Crystal & Symmetry & System & measured & Theory & Remark & Result \\
\hline
cubic Fr2LuAgBr6 & Fm-3m & - & - & DFT (r2SCAN) & - & length of lattice vector a 11.22 Å; ρ_calc 5.682 g/cc; mean distance to the closest neighbouring atom 2.999 Å; average bond length from Br to its 2 closest atoms 2.805 Å \\
chalcopyrite silver indium selenide & I-42d & +1% biaxial strain in the (110) plane & unstrained AgInSe2 (chalcopyrite, I-42d): a = 6.095, c = 11.69 Å (298 K), density 5.8 g/cm³ & hybrid DFT (HSE06) & - & length of lattice vector a 6.171 Å; c 12.01 Å; ρ_calc 5.529 g/cc; mean distance to the closest neighbouring atom 2.628 Å; distance from silver to the closest atom in its first coordination shell 2.682 Å; maximum first-shell Ag–neighbour separation r_max 2.690 Å \\
orthorhombic MgIr3 & Imm2 & at 6 GPa & - & DFT (r2SCAN) & - & length of lattice vector a 2.729 Å; lattice parameter b 8.740 Å; c 4.723 Å; ρ_calc 17.71 g/cc; mean distance to the closest neighbouring atom 2.644 Å; distance from iridium to the closest atom in its first coordination shell 2.636 Å \\
Ga2AlNP2 & I-4m2 & -1.2% biaxial strain in the (001) plane & - & DFT (r2SCAN) & - & length of lattice vector a 3.605 Å; c 15.53 Å; ρ_calc 3.988 g/cc; mean distance to the closest neighbouring atom 2.185 Å; distance from nitrogen to the closest atom in its first coordination shell 2.063 Å; maximum first-shell N–neighbour separation r_max 2.063 Å \\
orthorhombic ordered InP0.8As0.2 & Imm2 & - & - & DFT (r2SCAN) & - & length of lattice vector a 4.206 Å; lattice parameter b 21.03 Å; c 5.943 Å; ρ_calc 4.883 g/cc; mean distance to the closest neighbouring atom 2.565 Å \\
rhombohedral C5Sb4 & R3c & - & - & r²SCAN+D3(BJ) & doubtful: two programs disagree under rVV10 & length of lattice vector a 8.839 Å \\
Ca2MgPd2 & Immm & +2.4% biaxial strain in the (001) plane & - & DFT (r2SCAN) & - & length of lattice vector a 4.413 Å; lattice parameter b 6.046 Å; c 8.709 Å; ρ_calc 4.534 g/cc; mean distance to the closest neighbouring atom 2.863 Å; distance from calcium to the closest atom in its first coordination shell 3.066 Å \\
trigonal LaPtI & P-3m1 & - & - & HSE06+D3 & - & length of lattice vector a 4.397 Å; c 11.71 Å; ρ_calc 7.806 g/cc; mean distance to the closest neighbouring atom 2.989 Å; distance from platinum to the closest atom in its first coordination shell 2.691 Å; maximum first-shell Pt–neighbour separation r_max 2.960 Å \\
trigonal V2Fe & P-3m1 & at 5 GPa & - & DFT (r2SCAN) & - & length of lattice vector a 4.046 Å; c 4.943 Å; ρ_calc 7.476 g/cc; mean distance to the closest neighbouring atom 2.451 Å; distance from iron to the closest atom in its first coordination shell 2.442 Å; maximum first-shell Fe–neighbour separation r_max 2.500 Å \\
trigonal Pb2SnSTe2 & P3m1 & - & - & DFT (r2SCAN) & - & length of lattice vector a 4.445 Å; c 10.98 Å; ρ_calc 7.247 g/cc; mean distance to the closest neighbouring atom 3.059 Å; distance from tellurium to the closest atom in its first coordination shell 3.100 Å; maximum first-shell Te–neighbour separation r_max 3.349 Å \\
monoclinic RbAsS2 & Cc & - & - & DFT (r2SCAN) & - & length of lattice vector a 13.12 Å; lattice parameter b 6.599 Å; c 6.243 Å; ρ_calc 2.889 g/cc; mean distance to the closest neighbouring atom 2.466 Å; angle β between the conventional lattice vectors a and c 107.3 ° \\
CuSiO3 & Pmma & +1% biaxial strain in the (001) plane & CuSiO3 (orthorhombic, CuGeO3 type, Pmma): a = 8.774, b = 2.833, c = 4.636 Å (powder, standard setting, X-ray diffraction, on the paper's own axes) & r²SCAN+D3(BJ) & not the ground state & length of lattice vector a 8.685 Å; lattice parameter b 2.857 Å; c 4.560 Å; ρ_calc 4.098 g/cc; mean distance to the closest neighbouring atom 1.685 Å; distance from oxygen to the closest atom in its first coordination shell 1.615 Å \\
rhombohedral NiHgF6 & R-3 & - & - & DFT (r2SCAN) & - & length of lattice vector a 4.998 Å; c 13.96 Å; ρ_calc 6.160 g/cc; mean distance to the closest neighbouring atom 1.844 Å \\
triclinic MgCdSn2P2As2 & P1 & +3% uniaxial strain along [100] & - & hybrid DFT (HSE06) & - & length of lattice vector a 6.199 Å; lattice parameter b 5.962 Å; c 7.198 Å; ρ_calc 4.540 g/cc; mean distance to the closest neighbouring atom 2.560 Å; distance from cadmium to the closest atom in its first coordination shell 2.591 Å \\
trigonal Sr3SSe2 & P-3m1 & at 2 GPa & - & DFT (r2SCAN) & - & length of lattice vector a 4.324 Å; c 10.60 Å; ρ_calc 4.381 g/cc; mean distance to the closest neighbouring atom 3.047 Å; distance from sulfur to the closest atom in its first coordination shell 3.014 Å; maximum first-shell S–neighbour separation r_max 3.014 Å \\
tetragonal IrCu8 & I4/mmm & - & - & DFT (r2SCAN) & - & length of lattice vector a 7.627 Å; c 3.656 Å; ρ_calc 10.94 g/cc; mean distance to the closest neighbouring atom 2.516 Å \\